First-principles data

Q: What does PBE0 give for AlInGa2O6 (R3, #146)?
A: The calculated lowest direct band-gap energy E$_{dir}$ is 5.401 eV.

Task: estimate the PBE+D3(BJ) result for rhombohedral InSe (+2% axial strain along [11$\bar{2}$0] at fixed cross-section).
Answer: energy relative to the unstrained structure 2.213 meV per atom and uniaxial stress σ (positive in tension) 1.212 GPa

Q: What does DFT-LDA give for alpha-MgCl$_{2}$?
A: The harmonic average of the effective mass of holes over crystal directions is 1.196 m0.

Q: What does GFN1-xTB (tight binding) give for GaB$_{5}$N$_{4}$As$_{2}$ (#156) (8 GPa)?
A: The density of states N(E) averaged over approximately E$_{F}$ ± 0.4 eV is 0.098 states/eV per atom.

Task: estimate the HSE06 hybrid DFT result for CdPb$_{3}$Cu$_{2}$O$_{6}$ (#99).
Answer: calculated energy band gap 0.00 eV

Task: estimate the DFT (PBEsol) result for Ta$_{2}$VC$_{2}$Si (#107).
Answer: density of states N(E) averaged over approximately E$_{F}$ ± 0.2 eV 0.412 states/eV per atom, orientationally averaged unscreened plasma frequency 2.484 eV, free-carrier plasma energy in the ab plane 3.011 eV, (ρλ)_avg over directions 26.62 10⁻¹⁶ Ω m² and basal-plane resistivity scaling figure of merit (ρ$_{0λ}$) 18.35 10⁻¹⁶ Ω m²

Task: estimate the DFT (PBEsol) result for LiTaO$_{3}$ (#167).
Answer: volume 10.6 Å3/atom
Experiment gives LiTaO3 (R3c) a volume of 10.57 Å³/atom (293 K, diffraction).

Task: estimate the rigid-ion Morse (force field) result for GeSi2O6 (C2) (+3% biaxial strain in the (001) plane, other dimensions held).
Answer: energy relative to the unstrained structure 5.409 meV per atom and mean in-plane stress σ$_{∥}$ (positive = tensile) 2.008 GPa

Q: What does vdW-DF give for OsCoNiSi$_{6}$ (#156)?
A: The density of states N(E) averaged over approximately E$_{F}$ ± 0.2 eV is 0.360 states/eV per atom.

Q: What does SevenNet-0 (machine-learned potential) give for Li$_{2}$VNbO$_{6}$ (#148)?
A: The C44 is 77.29 GPa, the Poisson's ratio from the Hill-averaged bulk and shear moduli is 0.260, the v$_{L}$ (polycrystal) is 7.357 km s⁻¹, the polycrystalline shear wave velocity is 4.189 km s⁻¹ and the Debye characteristic temperature from elastic data is 637.0 K.

Task: estimate the DFT (PBE) result for Mn$_{2}$PCl (#166) (3 GPa).
Answer: relative volume change -4.856 %

Q: What does PET-OMAD-S+D3(BJ) (machine-learned potential) give for beta-Si$_{3}$N$_{4}$ (+2.25% uniaxial strain parallel to [0001])?
A: The lowest ω$_{opt}$(Γ) (< 0 if imaginary) is 167.7 cm-1.

Task: estimate the DFT (PBE) result for orthorhombic ZnGeN2 (Pna21) (-1.2% biaxial strain in the (001) plane).
Answer: cell parameter a 5.444 Å, unit-cell parameter b 6.418 Å, unit-cell edge length c 5.278 Å, ρ 5.979 g/cm3, ⟨d$_{NN}$⟩ 1.907 Å and min. Zn–1NN distance 2.032 Å
Experimentally, ZnGeN2 (Pna21) has a = 5.467, b = 6.446, c = 5.191 Å (powder XRD, on the paper's own axes).

Q: What does DFT (PBEsol) give for In2Ga4ScAlSe12 (P1, #1) (+1.5% biaxial strain in the (010) plane, other dimensions held)?
A: The harmonic average of the effective mass of holes over crystal directions is 0.738 m0, the energy relative to the unstrained structure is 3.834 meV per atom and the mean in-plane stress σ$_{∥}$ (positive = tensile) is 1.686 GPa.

Task: estimate the CHGNet 0.3.0 (machine-learned potential) result for Bi$_{2}$ScAlO$_{6}$ (#123).
Answer: volume 12.2 Å3/atom

Task: estimate the DFT (PBE) result for CdHg2ZnS4 (Cm).
Answer: volume 24.9 Å3/atom

Q: What does GW (G0W0@PBEsol) give for WS$_{2}$ (#194) ((0001) in-plane biaxial strain of +2%)?
A: The calculated energy band gap is 1.28 eV.
In experiments on unstrained WS2 (P63/mmc), the band gap is 1.35 eV (indirect, bulk).

Q: What does SevenNet-0 (machine-learned potential) give for Ag$_{5}$NiSn$_{2}$ (#6) (remark: without LO-TO splitting)?
A: The highest Γ-point phonon frequency is 153 cm-1.

Task: estimate the PW91 result for Zr$_{3}$TiZnAl$_{3}$ (#6) (remark: doubtful).
Answer: total density of states (TDOS) at E$_{F}$ 0.856 states/eV per atom

Q: What does DFT-LDA give for TiN (#225) (at the lattice parameters of ZrN)?
A: The density of states N(E) averaged over approximately E$_{F}$ ± 0.2 eV is 0.568 states/eV per atom, the Fermi velocity averaged over the Fermi surface is 5.589 10⁵ m/s, the VRH shear modulus G is 90.87 GPa, the VRH Young's modulus is 204.0 GPa, the C11 is 159.1 GPa and the C12 is 55.41 GPa.
When unstrained TiN (cubic, Fm-3m) is measured, the shear modulus is 192 GPa and the Young's modulus is 370 GPa.

Q: What does r2SCAN meta-GGA give for a nanosheet of InGa$_{5}$Te$_{6}$ (isotropic in-plane strain of -2.4%)?
A: The ⟨d$_{NN}$⟩ is 2.569 Å, the thickness d from the bottommost to the topmost atom is 5.684 Å, the min. In–1NN distance is 2.595 Å and the longest In bond length in the first coordination shell is 2.814 Å.

Task: estimate the DFT-LDA result for Al$_{4}$P$_{2}$AsSb (#8).
Answer: harmonic average of the effective mass of holes over crystal directions 0.243 m0

Task: estimate the DFT (PBEsol) result for ScAuGe (#186) (ε$_{biax}$ = +3% in the (11$\bar{2}$0) plane, all other strains zero).
Answer: energy relative to the unstrained structure 22.62 meV per atom and mean in-plane stress σ$_{∥}$ (positive = tensile) 6.219 GPa

Q: What does DFT (PBE) give for Tl$_{3}$BiF$_{6}$ (#225) (1 GPa)?
A: The cell parameter a is 9.711 Å, the ρ is 6.789 g/cm3, the ⟨d$_{NN}$⟩ is 2.528 Å, the min. Bi–1NN distance is 2.258 Å, the longest Bi bond length in the first coordination shell is 2.258 Å and the relative volume change is -3.158 %.